Simulation summary

r2SCAN+rVV10 predicts that an isolated sheet of molysite (ferric chloride) [R-3, rhombohedral] (2-layer) (remark: not the ground state) has a CBM depth below vacuum of 6.6 eV.
GGA-PBEsol predicts that the (11-20) surface of AuInSe2 [R3m] (6.5 Å film) has a CBM depth below vacuum of 4.6 eV.
r2SCAN meta-GGA predicts that the (10-10) surface plane of indium nitride (InN) (12.3 Å thin film) has a CBM depth below vacuum of 4.9 eV. In the lab, InN (P63mc) shows an electron affinity of 5.7 eV.
DFT-LDA predicts that an isolated sheet of GeSb2S2Te2 (remark: doubtful) has a CBM depth below vacuum of 4.9 eV.
HSE06@PBE predicts that ordered Ge0.5Si0.5O2 (110) [C222_1, orthorhombic] (10.2 Å thin film) has a CBM depth below vacuum of 3.9 eV.
HSE06@PBE gives an isolated sheet of cadmium chloride (CdCl2) [R-3m, rhombohedral] (5-layer) a CBM depth below vacuum of 4.1 eV.
PBE+D3(BJ) gives an isolated sheet of WSSe [R3m, rhombohedral] (2-layer) (remark: doubtful) a CBM depth below vacuum of 3.3 eV.
HSE06 hybrid DFT predicts that an isolated sheet of ZnMgAsCl [P3m1, trigonal] (1L nanosheet) (remark: doubtful) has a CBM depth below vacuum of 2.7 eV.
GGA-PBEsol gives the (110) surface of RbCl [Pm-3m] (16.5 Å film) a CBM depth below vacuum of 1.1 eV. As measured, RbCl (Fm-3m) has an electron affinity of 0.5 eV (film, photoelectric yield with synchrotron radiation).
GGA-PBEsol predicts that the (11-20) surface of Cd4HgTe5 [R3m] (4.6 Å film) has a CBM depth below vacuum of 3.5 eV.
r2SCAN meta-GGA predicts that Al2In3P2As3 (11-20) [R3m, rhombohedral] (8.3 Å thin film) has a CBM depth below vacuum of 3.9 eV.
r2SCAN meta-GGA predicts that the (001) surface plane of indium(I) chloride (InCl) [Cmcm, orthorhombic] (20.3 Å thin film) has a CBM depth below vacuum of 3.2 eV.
GGA-PBEsol predicts that VNbO5 (010) [Cm, monoclinic] (7.4 Å thin film) has a CBM depth below vacuum of 5.1 eV.
optB88-vdW gives fergusonite yttrium niobate (110) (9.6 Å thin film) a CBM depth below vacuum of 2.2 eV.
DFT-LDA gives wurtzite gallium arsenide (10-10) (13.7 Å thin film) a CBM depth below vacuum of 4.2 eV. Experiment gives GaAs (F-43m) an electron affinity of 4.07 eV (p-type).
LAK predicts that an isolated sheet of 3R-molybdenum disulphide [R3m, rhombohedral] (3-layer) (remark: doubtful) has a CBM depth below vacuum of 4.5 eV. In experiments on MoS2 (P63/mmc), the electron affinity is 4 eV.
PBE+D3 gives thortveitite-type indium disilicate (110) (15.7 Å thin film) a CBM depth below vacuum of 5.1 eV.
GGA-PBEsol predicts that ordered NbAs0.5P0.5 (010) [Pc, monoclinic] (14.3 Å thin film) has a CBM depth below vacuum of 4.1 eV.
HSE06@PBE predicts that LiNa2F3 (10-10) [P-3m1, trigonal] (5.5 Å thin film) has a CBM depth below vacuum of 1.5 eV.
GGA-PBEsol gives an isolated sheet of BiSbTe3 a CBM depth below vacuum of 4.4 eV.
GGA-PBEsol gives the (001) surface plane of altaite (lead telluride) (13.1 Å thin film) a CBM depth below vacuum of 3.4 eV. As measured, PbTe (cubic, Fm-3m) has an electron affinity of 4.6 eV (298 K).
HSE06@PBE gives wurtzite magnesium telluride (11-20) (16.0 Å thin film) a CBM depth below vacuum of 2.9 eV.
HSE06+D3(BJ) gives the (10-10) surface plane of quartz (silica) [P3_121, trigonal] (5.7 Å thin film) a CBM depth below vacuum of 4.7 eV. Measurements on SiO2 (amorphous) find an electron affinity of 0.9 eV (298 K).
GGA-PBE predicts that Al3AsSb2 (11-20) [P3m1, trigonal] (6.4 Å thin film) has a CBM depth below vacuum of 4.8 eV.